DFT results

[MACE-MPA-0 (machine-learned potential)] TiCoPtAl (Pmmm): cell volume per atom = 13.9 Å³ per atom
[CHGNet 0.3.0 (machine-learned potential)] orthorhombic ordered CuGa0.5Al0.5O2 (Pnnm, orthorhombic): cell volume per atom = 10.8 Å³ per atom
[PET-OMAD-S (machine-learned potential)] tetragonal barium lanthanum sulfide (Ba3La2S6) (I4/mmm, tetragonal): cell volume per atom = 32.3 Å³ per atom
[revPBE] orthorhombic TaSbO5 (Amm2, orthorhombic): cell volume per atom = 14.3 Å³ per atom
[PBE+U] orthorhombic GdNiO3: cell volume per atom = 11.3 Å³ per atom
[rev-vdW-DF2] monoclinic ordered Sn0.25Ge0.75Te (Pm, monoclinic): cell volume per atom = 29.1 Å³ per atom
[PBE] tetragonal lead titanium tin selenide (PbTi2SnSe6) (P4/mmm, tetragonal): cell volume per atom = 25.0 Å³ per atom
[PBEsol] cubic RbSbP2 (Fd-3m, cubic): cell volume per atom = 47.9 Å³ per atom
[LDA] gamma-Sn3N4, under an applied pressure of 9 GPa: cell volume per atom = 12.2 Å³ per atom
[SevenNet-0 (machine-learned potential)] monoclinic RuCoSn2 intermetallic (P2_1, monoclinic): cell volume per atom = 16.9 Å³ per atom
[PBEsol] PtCoNi2Si8 (R3m), at 6 GPa: cell volume per atom = 13.1 Å³ per atom
[MACE-MPA-0 (machine-learned potential)] monoclinic silver copper chromium selenide (AgCuCr2Se4) (Cm, monoclinic), +3% isotropic strain within the (001) plane: cell volume per atom = 21.3 Å³ per atom
[PET-OMat-S (machine-learned potential)] CO2 (P42/mnm) (remark: doubtful: it relaxed to a cell whose proportions differ from the given one's by over 8%): cell volume per atom = 10.8 Å³ per atom [expt.: CO2 (Pa-3): volume 14.82 Å³/atom (150 K, diffraction)]
[MACE-MPA-0 (machine-learned potential)] NiFe (Pmmn): cell volume per atom = 11.5 Å³ per atom [expt.: NiFe (P4/mmm): volume 11.49 Å³/atom (diffraction)]
[MS2] rhombohedral TiNb3Ru8Al4 intermetallic (R-3m, rhombohedral), -1.2% isotropic strain within the (0001) plane: cell volume per atom = 14.1 Å³ per atom
[rev-vdW-DF2] h-BN, +1.5% isotropic strain within the (0001) plane: cell volume per atom = 9.2 Å³ per atom [expt.: unstrained BN (P63/mmc): volume 9.04 Å³/atom (diffraction)]
[PBE+U] orthorhombic barium vanadium oxide (BaV2O6) (C222, orthorhombic): cell volume per atom = 16.6 Å³ per atom
[PBEsol] Cu3Se2 (P4mm): cell volume per atom = 16.2 Å³ per atom [expt.: Cu3Se2 (P-421m): volume 17.56 Å³/atom (diffraction)]
[PBEsol] rock-salt LiBr (Fm-3m): cell volume per atom = 19.8 Å³ per atom [expt.: volume 20.81 Å³/atom (diffraction)]
[PBE] C54 TiSi2 (Fddd, orthorhombic), under an applied pressure of 2.5 GPa: cell volume per atom = 13.9 Å³ per atom [expt.: TiSi2 (Fddd) at ambient pressure: volume 14.14 Å³/atom (diffraction)]
[PET-OMAD-S (machine-learned potential)] trigonal B4N3As (P3m1, trigonal): cell volume per atom = 7.5 Å³ per atom
[PBEsol] orthorhombic copper cobalt tin sulfide (Cu2CoSnS4) (Fmm2, orthorhombic), -1% isotropic strain within the (001) plane: cell volume per atom = 18.5 Å³ per atom [expt.: unstrained Cu2CoSnS4 (I-42m): volume 19.63 Å³/atom (diffraction)]
[PET-OMat-S (machine-learned potential)] Hg4Cr2As3I3 (Pm): cell volume per atom = 33.2 Å³ per atom
[MACE-MPA-0 (machine-learned potential)] MgZnO2 (Fd-3m): cell volume per atom = 9.9 Å³ per atom